EuZnGe (P63/mmc): calculated and measured properties

### Lattice constant c
| source | value | notes |
|---|---|---|
| DFT (PBEsol) | 8.131 Å | calculated |
| expt. | 8.599 Å | hexagonal ZrBeSi-type, single crystal, 300 K, synchrotron single-crystal XRD |

### Lattice constant a
| source | value | notes |
|---|---|---|
| DFT (PBEsol) | 4.268 Å | calculated |
| expt. | 4.37 Å | hexagonal ZrBeSi-type, single crystal, 300 K, synchrotron single-crystal XRD |

### Net moment
| source | value | notes |
|---|---|---|
| r2SCAN meta-GGA | 2.34 μB/atom | calculated |
| r2SCAN+rVV10 | 2.34 μB/atom | calculated |
| mBEEF | 2.339 μB/atom | calculated |
| DFT (PBEsol) | 2.331 μB/atom | calculated |
| expt. | 2.333 μB | saturation moment per atom, hexagonal ZrBeSi-type, single crystal, in a saturating field, 1.8 K, SQUID magnetometry |